DFT results

compound & space group & system & method & remark & result & observed \\
\hline
lithium tantalum oxide Li$_5$TaO$_5$ & C2/m & -0.8% uniaxial strain along [100] & optB88-vdW & doubtful & m$_h$* (harmonic average over directions) 1.905 m0 & - \\
Cd3ZnS4 & Pm & +0.5% biaxial strain in the (001) plane & DFT-PBEsol & - & m$_h$* (harmonic average over directions) 0.319 m0; strain energy E$_s$ 0.279 meV/atom; average in-plane normal stress (+ tensile, − compressive) 0.543 GPa & - \\
rutile ZnF2 & P42/mnm & -3% uniaxial strain along [001] & DFT-PBEsol & doubtful & m$_h$* (harmonic average over directions) 1.652 m0 & - \\
sodium tetrachloroindate & P3m1 & - & r²SCAN+D4 & doubtful & m$_h$* (harmonic average over directions) 3.468 m0 & - \\
Ge$_2$TiZrO$_6$ & P4/mmm & - & DFT-PBEsol & doubtful & m$_h$* (harmonic average over directions) 1.595 m0 & - \\
WMoO6 & P21 & +1.5% uniaxial strain along [100] & DFT-PBEsol & doubtful: the cells may differ in a second way, such as a distortion that only some of them made, so their differences needn't come from the stated change & m$_h$* (harmonic average over directions) 1.879 m0; strain energy E$_s$ 0.806 meV/atom & - \\
HfTeF2 & P4/mmm & - & MS2 & doubtful: the gap is so narrow that the bands may be inverted & m$_h$* (harmonic average over directions) 0.139 m0 & - \\
Zn$_5$S$_2$Se$_3$ & I$\bar{4}$m2 & +0.5% biaxial strain in the (100) plane & DFT-PBE & - & m$_h$* (harmonic average over directions) 0.275 m0; strain energy E$_s$ 0.316 meV/atom; average in-plane normal stress (+ tensile, − compressive) 0.591 GPa & - \\
magnesium zinc oxide MgZn$_4$O$_5$ & I$\bar{4}$m2 & at 5 GPa & DFT-PBEsol & - & m$_h$* (harmonic average over directions) 0.658 m0 & - \\
Cd$_3$Mg$_4$S$_4$Se$_3$ & R3m & -1.2% biaxial strain in the (11-20) plane & DFT-PBEsol & doubtful: the differences between the cells may be largely numerical noise or rounding & m$_h$* (harmonic average over directions) 0.432 m0 & - \\
germanium selenide & - & two-dimensional (2D) nanosheet & DFT (LDA) & - & m$_h$* (harmonic average over directions) 0.123 m0 & - \\
gamma-triphosphorus pentanitride & Imm2 & -1.2% biaxial strain in the (001) plane & rSCAN & - & m$_h$* (harmonic average over directions) 1.016 m0; strain energy E$_s$ 5.507 meV/atom; average in-plane normal stress (+ tensile, − compressive) -7.595 GPa & - \\
B$_4$N$_3$P & Amm2 & - & vdW-DF-cx & - & m$_h$* (harmonic average over directions) 0.498 m0 & - \\
SnSi$_4$Ge$_5$ & I$\bar{4}$ & -1.6% uniaxial strain along [001] & GFN1-xTB (tight binding) & doubtful: the gap is so narrow that the bands may be inverted & m$_h$* (harmonic average over directions) 0.221 m0 & - \\
Al6PAs2Sb3 & P3m1 & +2.25% biaxial strain in the (0001) plane & DFT-PBEsol & - & m$_h$* (harmonic average over directions) 0.234 m0; strain energy E$_s$ 10.17 meV/atom; average in-plane normal stress (+ tensile, − compressive) 2.771 GPa & - \\
SrMgOS & R3m & - & DFT-PBEsol & - & m$_h$* (harmonic average over directions) 0.616 m0 & - \\
In3GaAl2N6 & P3m1 & +2.4% biaxial strain in the (11-20) plane, other dimensions held & DFT-PBEsol & - & m$_h$* (harmonic average over directions) 0.201 m0; strain energy E$_s$ 16.79 meV/atom; average in-plane normal stress (+ tensile, − compressive) 8.370 GPa & - \\
LaYAl2O6 & R32 & at 8 GPa & DFT-PBE & doubtful & m$_h$* (harmonic average over directions) 1.000 m0 & - \\
ilmenite-type MgGeO3 & R-3 & - & DFT-PBE & - & m$_h$* (harmonic average over directions) 2.076 m0 & - \\
spinel manganese thiochromite & Fd$\bar{3}$m & - & DFT-PBE & not the ground state & m$_h$* (harmonic average over directions) 2.370 m0; maximum local spin moment 3.985 μB & ordered moment = 4.7 μB (powder, for Mn, 4.2 K, neutron diffraction) \\
palladium ditelluride & - & two-dimensional (2D) nanosheet & GLLB-SC & doubtful & m$_h$* (harmonic average over directions) 0.299 m0 & - \\
GeSi$_5$ & Pmma & -2.4% uniaxial strain along [010], other dimensions held & DFT-PBE & - & m$_h$* (harmonic average over directions) 0.203 m0; strain energy E$_s$ 6.681 meV/atom; uniaxial stress σ (positive in tension) -4.381 GPa & - \\
In3Sc2N5 & R-3m & - & r²SCAN+rVV10 & - & m$_h$* (harmonic average over directions) 0.429 m0 & - \\
KLiTaNbO$_6$ & R3 & - & PW91 & - & m$_h$* (harmonic average over directions) 1.536 m0 & - \\
SnGePCl & - & two-dimensional (2D) nanosheet, +1.5% biaxial strain in its plane & rev-vdW-DF2 & doubtful & m$_h$* (harmonic average over directions) 0.423 m0 & - \\
Lu2CdS4 & Fd-3m & - & PBEsol+D3(BJ) & - & m$_h$* (harmonic average over directions) 0.405 m0; Voigt–Reuss–Hill shear modulus 20.62 GPa; E$_{Hill}$ 56.81 GPa; elastic stiffness constant C$_{11}$ 91.37 GPa; elastic stiffness constant C$_{12}$ 70.51 GPa & - \\
NaCl-type barium selenide & - & +2.4% uniaxial strain along [111] & DFT-PBEsol & - & m$_h$* (harmonic average over directions) 0.465 m0; strain energy E$_s$ 2.658 meV/atom; uniaxial stress σ (positive in tension) 1.039 GPa & - \\
Al2PAs & P-4m2 & - & DFT (LDA) & - & m$_h$* (harmonic average over directions) 0.279 m0 & - \\
Al$_3$B$_3$N$_5$P & P3m1 & - & rev-vdW-DF2 & - & m$_h$* (harmonic average over directions) 0.117 m0 & - \\
indium aluminum arsenide InAl$_3$As$_4$ & R3m & +0.8% biaxial strain in the (0001) plane & DFT-PBE & - & m$_h$* (harmonic average over directions) 0.173 m0; strain energy E$_s$ 1.324 meV/atom; average in-plane normal stress (+ tensile, − compressive) 1.065 GPa & - \\
Cs2PdF6 & Fm-3m & +2% uniaxial strain along [111], other dimensions held & DFT-PBEsol & doubtful & m$_h$* (harmonic average over directions) 6.297 m0 & - \\
cubic lead zirconate & - & - & AM05 & doubtful & m$_h$* (harmonic average over directions) 1.573 m0 & - \\